DFT results

When Co3Fe2Ni2Pd (Pmmm, no. 47) is calculated with r2SCAN meta-GGA, the computed band gap is 0.00 eV.
We ran DFT (PBEsol) on InLiN4Ta2 (F222, no. 22) and found that its mean density of states in a window of roughly ±0.4 eV centred on E_F is 0.272 states/eV per atom.
As measured, CdAl2Se4 (Fd-3m) has a density of 5.13 g/cm³ (spinel, high-pressure phase, made at 4.5 GPa and 400 C, X-ray density) and a = 10.77 Å (spinel, high-pressure phase, made at 4.5 GPa and 400 C). When CdAl2Se4 (Fd-3m) is calculated with DFT-LDA, the crystallographic density D_x is 5.173 g/cm3, the nearest-neighbor distance averaged over all atoms is 2.553 angstrom, the lattice parameter a is 10.74 angstrom and the Se–neighbour distance averaged over the 4 closest atoms is 2.556 angstrom.
When the (010) face of Ge3SnTe4 (Cm, no. 8) (6.3 Å film) is calculated with DFT (PBEsol), the electron affinity (EA) is 4.33 eV.
We ran DFT (PBEsol) on the (110) surface of NbAs (I41md) (6.1 Å film) and found that its E_vac − E_F is 3.89 eV.
When the (110) face of lithium zinc phosphide (F-43m, no. 216) (14.2 Å film) is calculated with r²SCAN+D3(BJ), the computed min. direct gap is 1.726 eV.
We ran DFT-LDA on substitutional nitrogen on the carbon site (N_{C}) in CSi7 (P-43m, no. 215) (1 in 4) (remark: doubtful: it includes the strain energy of another functional's geometry) and found that its substitutional energy is -0.86 eV.
We ran PBE+D4 on SeTeZn2 (P-4m2, no. 115) and found that its cell volume per atom is 25.7 Å³ per atom.
When MoO6W (Pmc2_1, no. 26) is calculated with HSE06@PBE, the computed band gap is 3.04 eV.
When substitutional nitrogen on the oxygen site (N_{O}) (next to 2 Ta) in Ba2HfO6Ta (P4/mmm, no. 123) (8.33% N) is calculated with DFT (PBE), the mean density of states in a window of roughly ±0.4 eV centred on E_F is 0.133 states/eV per atom.
We ran DFT (PBEsol) on substitutional chlorine on the carbon site (Cl_{C}) (site 2 of 2) in AlC4Nb6Si (P-6m2, no. 187) (1 in 16) and found that its substitutional energy is 2.82 eV.
When the (110) surface of Zr2TiN3 (I4/mmm) (6.8 Å film) is calculated with r2SCAN meta-GGA, the E_vac − E_F is 2.30 eV.
We ran DFT (PBE) on the (11-20) surface of MgZnO2 (P3m1) (4.9 Å film) and found that its electron affinity (EA) is 3.41 eV.
When a 2D sheet of SeTeV (P3m1, no. 156) (3 layers) is calculated with PBE+D3(BJ), the nearest-neighbor distance averaged over all atoms is 2.545 angstrom, the thickness d from the bottommost to the topmost atom is 15.77 angstrom and the avg. interlayer spacing is 6.230 angstrom.
When the (10-10) face of CoNi2Si6 (P-3m1, no. 164) (9.8 Å film) is calculated with PET-OMat-S (machine-learned potential), the E_surf is 1.48 J/m^2.
When the (11-20) face of PbSSnTe (R3m, no. 160) (6.6 Å film) is calculated with HSEsol, the computed min. direct gap is 1.082 eV.
When InSb (F-43m) is measured, the band gap is 0.17 eV (ZnS type, 298 K). When zinc blende indium antimonide (F-43m, no. 216) is calculated with rSCAN, the computed band gap is 0.00 eV.
When substitutional iron on the ruthenium site (Fe_{Ru}) in a sheet of Cl2ORu (under -1% of biaxial strain in its plane, 25% Fe) is calculated with DFT (PBE), the thickness d from the bottommost to the topmost atom is 3.325 angstrom, the avg. dopant–NN distance (2 neighbors) is 1.793 angstrom and the change in the in-plane area per atom is 0.000 %.
In experiments on CoSiV (Pnma), a = 5.941 Å (powder, Guinier X-ray diffraction, on the paper's own axes). When CoSiV (Pnma, no. 62) is calculated with DFT (PBE), the lattice parameter a is 5.958 angstrom, the b lattice parameter is 3.551 angstrom, the cell parameter along the c axis is 6.826 angstrom, the crystallographic density D_x is 6.344 g/cm3, the nearest-neighbor distance averaged over all atoms is 2.334 angstrom and the smallest interatomic separation is 2.244 angstrom.
We ran r2SCAN meta-GGA on substitutional zinc on the aluminum site (Zn_{Al}) in AlCNb2 MAX phase (P6_3/mmc, no. 194) (1 in 8) and found that its substitutional energy is 0.70 eV.
We ran rev-vdW-DF2 on a 2D sheet of ferrous chloride (R-3m, no. 166) (1 layer) and found that its cleaving energy is 0.24 J/m^2.
When a sheet of Ge2SeTe (P21/m) (2 layers) is calculated with r²SCAN+rVV10, the E_vac − E_VBM is 4.43 eV.
When the (001) face of wolframite-type manganese tungstate (10.0 Å film) is calculated with PBE+U, the total magnetic moment per atom is 0.83 Bohr magnetons per atom.
When a neutral oxygen vacancy defect (Vac_{O}) (4-fold site) in InMnO3 (P6_3/mmc, no. 194) (30-atom cell, from the pure elements) is calculated with r2SCAN meta-GGA (remark: not the ground state; doubtful: it includes the strain energy of another functional's geometry), the defect formation enthalpy ΔH_f is 4.56 eV.